Simulation summary

formula, space group, measured, theory, result
Fe6Ti4O15, P-1, -, HSE06, computed least direct gap 1.34 eV
Ca2PbHgCl8, "P2/m, #10", -, r2SCAN+rVV10, electron density of states mass 2.2 m_e; effective density of conduction states at 300 K 8.4e+19 per cm³; distance to the next conduction band 1.47 eV; hole mass 1.6 m_e; hole density of states mass 2.0 m_e; effective density of valence states at 300 K 7.3e+19 per cm³
CsRbNpBr6, "P-31c, #163", -, r2SCAN+U, net moment 0.33 μB per atom
ZnAl7, "Fm-3m, #225", -, r²SCAN, interband ε2 (3 eV) 7.8; interband ε2 (5 eV) 1.4
YPd2Al, "P6_3/mmc, #194", -, r²SCAN, mean Bader basin volume (Y) 15.1 Å³; mean Bader basin volume (Pd) 24.8 Å³; mean Bader basin volume (Al) 10.3 Å³
CuP4, "P2_1/c, #14", -, r²SCAN, states at the Fermi level per eV per atom of its element (Cu 3d) 0.30; states at the Fermi level per eV per atom of its element (P 3p) 0.25
LaSe2, "P4/nmm, #129", -, r2SCAN+rVV10, bulk modulus 76 GPa
Ni5Si3, "P6_3/mcm, #193", -, r²SCAN, permittivity at 633 nm (ε1) 0.83; permittivity at 633 nm (ε2) 19
post-perovskite NaZnF3, Cmcm, "NaZnF3 (Pnma): volume 11.72 Å³/atom (293 K, diffraction)", r²SCAN, volume 11.3 Å³ per atom
Na2CdUS4, P2/m, -, r²SCAN, magnetisation 0.13 T
Ca6Ag2In, "Immm, #71", -, r²SCAN, "electrons per atom (filled shells, Ag 4d) 9.9; band centre from the Fermi level (filled shells, Ag 4d) -5.15 eV; electrons per atom (filled shells, In 5s) 1.7; band centre from the Fermi level (filled shells, In 5s) -5.06 eV; electrons per atom (filled shells, In 5p) 3.7; band centre from the Fermi level (filled shells, In 5p) -1.12 eV"
NbMoS4, "Pm, #6", -, r2SCAN+rVV10, bulk modulus 55 GPa
Zr3Pt3Sb4, "I-43d, #220", -, r²SCAN, distance to the next valence band 0.00 eV
Y3RhGa3Si2, "P-62m, #189", -, r²SCAN, colour CIELAB (L*) 76; colour CIELAB (a*) 4; colour CIELAB (b*) -4; colour CIELAB (C*) 6
Y2ZnRhO6, P21/c, -, r²SCAN, electron density of states mass 17 m_e; effective density of conduction states at 300 K 1.8e+21 per cm³; distance to the next conduction band of its spin 0.00 eV; hole mass 6.6 m_e; hole density of states mass 11 m_e; effective density of valence states at 300 K 9.5e+20 per cm³
Y3Ru3Ge2Si, P-62m, -, r²SCAN, absorption of a small sphere in water (400 to 700 nm) 16 μm²/μm³; absorption of a small sphere in water (700 to 1350 nm) 3.0 μm²/μm³
CaPbI4, "C2/m, #12", -, r2SCAN+rVV10, mean Bader charge (Ca) 1.52 e; mean Bader charge (Pb) 1.00 e; mean Bader charge (I) -0.63 e
LaIn6Sn, "Cmmm, #65", -, r²SCAN, permittivity at 633 nm (ε1) -26; permittivity at 633 nm (ε2) 20
LiWSb2O8, "Cmmm, #65", -, r2SCAN+U, volume 11.3 Å³ per atom
CoGa2TeO6, "C2/c, #15", -, r2SCAN+U shifted to the HSE06 gap, onset of direct absorption at 1 per μm 4.19 eV; computed onset above band gap 0.15 eV; onset of direct absorption at 10 per μm 4.28 eV; direct absorption at 589 nm 0.00 per μm; efficiency of an ideal solar cell 0.5 μm thick by direct absorption 0.0 %
AgS2O6F2, "P-1, #2", -, r2SCAN+rVV10, computed least direct gap 0.87 eV
Cd2MnS3, "Cm, #8", -, r²SCAN, electron density of states mass 0.24 m_e; effective density of conduction states at 300 K 2.9e+18 per cm³; distance to the next conduction band of its spin 0.90 eV; hole mass 2.4 m_e; hole density of states mass 4.4 m_e; effective density of valence states at 300 K 2.3e+20 per cm³
YMnRhSi2, "I-4m2, #119", -, r²SCAN, mean Bader charge (Y) 1.72 e; mean Bader charge (Mn) 0.48 e; mean Bader charge (Rh) -1.17 e; mean Bader charge (Si) -0.51 e
PdAu, "Pmma, #51", -, r²SCAN, permittivity at 633 nm (ε1) -5.8; permittivity at 633 nm (ε2) 18